{"formula": "Nb2TiS6", "sg": "P-3m1, no. 164", "xc": "r2SCAN+rVV10", "shear modulus G [GPa]": 32, "Young's modulus [GPa]": 78}
{"formula": "GdAg15Al7B8O32H", "sg": "P1, no. 1", "xc": "r²SCAN", "heat of formation [eV/atom]": -1.88}
{"formula": "SnTe (stannous telluride)", "sg": "Pnma, no. 62", "xc": "r2SCAN+rVV10", "heat of formation [eV/atom]": -0.27, "expt.": "SnTe (Fm-3m): formation enthalpy = -59.4 kJ/mol"}
{"formula": "CsSc3Os2Sn", "sg": "I4/mmm", "xc": "r²SCAN", "heat of formation [eV/atom]": -0.39}
{"formula": "RuO4 (ruthenium tetraoxide)", "sg": "C2/c, no. 15", "xc": "optB86b-vdW", "volume per atom [Å³ per atom]": 15.4}
{"formula": "ZnV2N", "sg": "Cmcm, no. 63", "xc": "PBEsol", "mass density [g cm⁻³]": 6.83, "formation energy with respect to competing phases [meV/atom]": 72, "Fermi-level density of states [per eV per atom]": 0.65}
{"formula": "PdIrBa2", "sg": "P-3m1, no. 164", "xc": "r²SCAN", "volume per atom [Å³ per atom]": 30.0}
{"formula": "Zr8N9", "sg": "P63/mmc", "xc": "r²SCAN", "volume per atom [Å³ per atom]": 12.3}
{"formula": "Pa3Ge", "sg": "Pm-3m, no. 221", "xc": "r²SCAN", "remark": "with spin-orbit coupling", "formation energy with respect to competing phases [meV/atom]": 48}
{"formula": "Al2SiO5", "sg": "C2/c, no. 15", "xc": "HSE06", "computed Eg (direct) [eV]": 8.00, "mass density [g cm⁻³]": 4.01, "formation energy with respect to competing phases [meV/atom]": 92, "expt.": "Al2SiO5 (β): density = 3.25 g/cm³; Al2SiO5 (Pnma): band gap = 9.1 eV (single crystal, XPS valence edge plus core-level electron energy loss onset)"}
{"formula": "La2PS", "sg": "R-3m, no. 166", "xc": "r²SCAN", "shear modulus G [GPa]": 46, "Young's modulus [GPa]": 115}
{"formula": "Ni5CsGe3", "sg": "P4/mmm, no. 123", "xc": "r2SCAN+rVV10", "volume per atom [Å³ per atom]": 16.8}
{"formula": "pyrochlore samarium digermanate", "case": "(110) face", "xc": "r²SCAN", "remark": "may be polar", "surface energy γ [J/m^2]": 1.46}
{"formula": "CaIr", "sg": "Pm-3m", "xc": "r²SCAN", "net spin moment [μB/atom]": 0.00}
{"formula": "Sn3CuRh2Zr3", "sg": "Imm2, no. 44", "xc": "r²SCAN", "volume per atom [Å³ per atom]": 20.7}
{"formula": "SrCaO4H2", "sg": "C2/m, no. 12", "xc": "r²SCAN", "volume per atom [Å³ per atom]": 12.7}
{"formula": "Ti2BO", "sg": "I41/amd, no. 141", "xc": "r²SCAN", "incompressibility [GPa]": 219}
{"formula": "Ga3NiYCa", "sg": "Cm, no. 8", "xc": "r²SCAN", "heat of formation [eV/atom]": -0.60}
{"formula": "Te3S2O15", "sg": "P21/m, no. 11", "xc": "r2SCAN+D4", "computed Eg (direct) [eV]": 1.18}
{"formula": "MnAs2O4", "sg": "C2", "xc": "r2SCAN+U", "mass density [g cm⁻³]": 4.10, "formation energy with respect to competing phases [meV/atom]": -31}
{"formula": "VCaO2", "sg": "R-3m, no. 166", "xc": "r2SCAN+U", "net spin moment [μB/atom]": 0.00}
{"formula": "Cs2Ba2SrO4", "sg": "R-3m", "xc": "r2SCAN+rVV10", "incompressibility [GPa]": 35}
{"formula": "Ti2AgC", "sg": "P-3m1", "xc": "PBEsol", "shear modulus G [GPa]": 77, "Young's modulus [GPa]": 194}
{"formula": "Al3Zr12Mg", "sg": "P4/mmm, no. 123", "xc": "r²SCAN", "net spin moment [μB/atom]": 0.00}